Simulation summary

Compound & Space group & System & Theory & Remark & Result & measured \\
\hline
CdInPS & R3m & - & r2SCAN+rVV10 & - & calculated bandgap energy 1.13 eV & - \\
Cu$_4$Si & I4/m & - & PBEsol & - & ρ 8.18 g cm⁻³; E$_{hull}$ (compound itself excluded from the hull) 22 meV/atom; density of states at the Fermi level 0.26 per eV per atom & Cu4Si (phase not stated): density = 7.53 g/cm³ \\
Ga$_2$Zn$_3$Se$_6$ & C2 & - & r2SCAN+rVV10 & - & ρ 5.26 g cm⁻³; cohesive energy 3.26 eV atom⁻¹ & - \\
wurtzite-stannite SnHgAg$_2$S$_4$(120) slab & - & - & r2SCAN+rVV10 & perhaps lowered by a distortion & surface energy γ 0.32 J m⁻² & - \\
rock salt uranium nitride & - & - & PBEsol & - & modulus of rigidity 72 GPa; Young's modulus E 195 GPa & shear modulus = 109 GPa (polycrystal, ultrasonic pulse-echo), Young's modulus = 265 GPa \\
TaSc$_2$N$_3$ & Pnma & - & r2SCAN & - & bulk elastic modulus 263 GPa & - \\
NiCa & R$\bar{3}$m & - & r2SCAN & - & ρ 3.32 g cm⁻³; E$_{hull}$ (compound itself excluded from the hull) -3 meV/atom; cohesive energy 3.48 eV atom⁻¹; density of states at the Fermi level 0.65 per eV per atom & - \\
SiAsS & P$\bar{1}$ & - & r2SCAN & - & V/N 24.7 Å³ per atom & - \\
ordered CdTe$_{0.5}$Se$_{0.5}$ & P$\bar{4}$m2 & - & HSE06 & - & V/N 32.0 Å³ per atom & - \\
Ga$_{16}$Pd$_7$Hf$_6$ & Fm$\bar{3}$m & - & r2SCAN & - & ρ 10.34 g cm⁻³; E$_{hull}$ (compound itself excluded from the hull) 52 meV/atom; cohesive energy 4.43 eV atom⁻¹; density of states at the Fermi level 0.16 per eV per atom & - \\
Hf4TaOs5 & P4/mmm & - & r2SCAN & - & ρ 18.24 g cm⁻³; E$_{hull}$ (compound itself excluded from the hull) 22 meV/atom; cohesive energy 8.08 eV atom⁻¹; density of states at the Fermi level 0.28 per eV per atom & - \\
Lu$_7$Y$_8$RuO$_{32}$ & Cm & - & PBE0 & - & calculated bandgap energy 3.64 eV & - \\
ZrScN$_2$ & R$\bar{3}$m & - & r2SCAN+rVV10 & - & average surface energy of the equilibrium crystal shape 1.738 J m⁻²; proportion of the equilibrium particle surface occupied by the dominant facet type 100 %; equilibrium morphology flatness 1; elongation of the equilibrium crystal shape 1; sphericity of the equilibrium crystal shape 0.81; energy of formation for a particle 5 nanometres in size -1.986 eV atom⁻¹ & - \\
HfFe$_8$Se$_{15}$ & P1 & - & r2SCAN & - & ΔE$_f$ -0.33 eV atom⁻¹ & - \\
RuLaSiN & P4/nmm & neutral vacant N site & r2SCAN with the RPA's correction & - & RPA-corrected E$_f$(V_N) 2.31 eV & - \\
AlMn$_8$Zr$_2$Hf(10$\bar{1}$0) slab & P3m1 & - & RPBE & - & DFT (RPBE) adsorption energy for O* -2.56 eV; DFT (RPBE) adsorption energy for C* 0.74 eV; RPBE adsorption energy difference E$_{ads}$(C) − E$_{ads}$(O) 3.30 eV & - \\